Calculations on Mg2HfS3O (Cm) with r2SCAN yield an enthalpy of formation of -1.98 eV per atom.

Calculations on La₂N₃Ni₂O (Fmmm, No. 69) with r2SCAN yield a mean separation ⟨d⟩ between nitrogen and its 2 closest neighbors of 1.895 Å.

Calculations on YTiB4 (Pmmm) (1 + 1 superlattice) with PBEsol yield an enthalpy of formation of -0.78 eV per atom.

Calculations on ClH₃Sn (Cmc2₁, No. 36) (external pressure of 4 GPa) with r²SCAN+rVV10 yield a theoretical minimum vertical band gap of 4.742 eV.

Calculations on NbRu₅Si₄ (P4/mmm, No. 123) with PBEsol (remark: doubtful) yield a DOS near EF (about ±0.2 eV) of 0.345 states/eV per atom.

Calculations on AlIn₅P₆ (P3m1, No. 156) with PBEsol (remark: doubtful) yield a static dielectric constant κ of 12.9.

With HSE03+SOC, we obtain for SiWZr (Ima2, No. 46) a DOS near EF (about ±0.2 eV) of 0.401 states/eV per atom.

Calculations on MnSe (R-3m, No. 166) with HSE06 yield a volume per atom of 20.3 A^3/atom. Experimentally, MnSe (P63mc) has a volume of 24.70 Å³/atom (diffraction).

With rVV10, we obtain for HfS₃TeZr (Cm, No. 8) (under biaxial strain of +1.5% in the (100) plane) a volume per atom of 26.1 A^3/atom.

Calculations on Ir₂Ti (Cmmm, No. 65) with MACE-MPA-0 (machine-learned potential) yield an enthalpy of formation of -0.76 eV per atom.

Calculations on Cd₃Ge₂MgO₈ (R-3m, No. 166) with PBEsol yield a lowest optical phonon frequency at Γ (imaginary shown as negative) of 57.83 1/cm.

Calculations on AuLa₃N₃ (P4/mmm, No. 123) with PET-OMat-S (machine-learned potential) yield a GH of 57.20 GPa, a Hill Young's modulus EH of 146.8 GPa, a C11 of 172.6 GPa, a C12 of 80.59 GPa, a C13 of 64.43 GPa and a C33 of 260.2 GPa.

Calculations on Mo₆Ta₄TiZr (C2/m, No. 12) (external pressure of 2.5 GPa) with EAM (force field) yield a lowest optical phonon frequency at Γ (imaginary shown as negative) of 82.82 1/cm.

With PBEsol, we obtain for AlInO₃ (R3m, No. 160) a bulk modulus K of 197 GPa.

Calculations on Ag₃Te₄V (P-43m, No. 215) with HISS yield a volume per atom of 34.5 A^3/atom.

With PBEsol, we obtain for MgRh₂W (P4/mmm, No. 123) a ρ0λ averaged over transport directions of 7.618 10⁻¹⁶ Ω m², a basal-plane ρλ of 8.007 10⁻¹⁶ Ω m², a (ρλ)_c of 6.944 10⁻¹⁶ Ω m², a Poisson's ratio νH in the Hill approximation of 0.264, a longitudinal wave speed cL in a polycrystal of 5.180 km/s and a transverse wave speed cT in a polycrystalline solid of 2.935 km/s.